First-principles data

* hexagonal CdAuCe in #189: r2SCAN meta-GGA (remark: the magnetic order is undecided) site magnetic moment (max.) 1.05 μ_B, magnetization 0.19 T, magnitude of the spin polarisation P at the Fermi energy 14 %, ferromagnetic stabilization energy relative to the lowest competing magnetic order 1 meV per magnetic atom
* Ac6NpO12 in R-3: r2SCAN meta-GGA mean free path above which phonons carry half of the heat at 300 K (Boltzmann transport, r²SCAN) 53.5 nm, relative weight of four-phonon processes in the scattering of heat-conducting phonons at 300 K (r2SCAN Boltzmann transport) 4.6 %, r2SCAN lattice thermal conductivity for 50 nm grains normalized to the bulk value at 300 K 51.3 %
* wurtsalt ZrZnN$_{2}$ in #156: PBEsol, on the structure from r2SCANh, of the electrons alone, at long wavelengths refractive index n (PBEsol) 2.988, PBEsol birefringence 0.309
* orthorhombic ScCuBaS$_{3}$ in #63: r2SCAN meta-GGA a-axis lattice thermal conductivity at 300 K (r2SCAN, phonon BTE) 4.32 W/(m·K), κ$_{L}$ along b at 300 K (r2SCAN, phonon BTE) 2.37 W/(m·K), c-axis lattice thermal conductivity at 300 K from the Boltzmann transport equation with r2SCAN 2.77 W/(m·K), mean free path above which phonons carry half of the heat at 300 K (Boltzmann transport, r²SCAN) 17.1 nm, isotope-pure κ$_{ph}$ at T = 300 K, averaged over directions (BTE, r2SCAN) 3.18 W/(m·K), relative weight of four-phonon processes in the scattering of heat-conducting phonons at 300 K (r2SCAN Boltzmann transport) 8.7 %
* orthorhombic Hg$_{2}$Y$_{5}$Te$_{2}$ in #64: r2SCAN+rVV10 net magnetization 0.11 μ_B/atom
* Cd2SeS in I-42d: r2SCAN meta-GGA density 5.16 g/cm^3, energy relative to the most stable decomposition products 4 meV per atom, E$_{coh}$ 2.68 eV per atom
* tetragonal Bi$_{4}$Ti$_{4}$Hf in #87: r2SCAN meta-GGA mean atomic volume 24.4 Å3/atom
* rhombohedral Ca$_{2}$AsI in #166: HSE06 hybrid DFT calculated bandgap 2.19 eV
* orthorhombic CrAlMgS$_{4}$ in #74: HSE06 hybrid DFT calculated bandgap 2.79 eV
* Zr5O2N in C2/c: phonons alone in r2SCAN, at 300 K electron MFP at 300 K from r²SCAN 2.6 nm
* monoclinic SnS$_{2}$ (stannic sulfide) in #14: r2SCAN+rVV10 a-axis lattice thermal conductivity at 300 K (r2SCAN, phonon BTE) 0.78 W/(m·K), κ$_{L}$ along b at 300 K (r2SCAN, phonon BTE) 0.86 W/(m·K), c-axis lattice thermal conductivity at 300 K from the Boltzmann transport equation with r2SCAN 1.00 W/(m·K), mean free path above which phonons carry half of the heat at 300 K (Boltzmann transport, r²SCAN) 17.7 nm, isotope-pure κ$_{ph}$ at T = 300 K, averaged over directions (BTE, r2SCAN) 0.90 W/(m·K), relative weight of four-phonon processes in the scattering of heat-conducting phonons at 300 K (r2SCAN Boltzmann transport) 15.8 % [experiment: SnS2 (P-3m1): thermal conductivity 3.45 W/(m K) (nanostructure, 16 nm, in the basal plane, 295 K, microfabricated thermoelectric measurement platform)]
* monoclinic CaBa$_{2}$Ge$_{2}$N$_{2}$ in #11: r2SCAN meta-GGA mean atomic volume 24.0 Å3/atom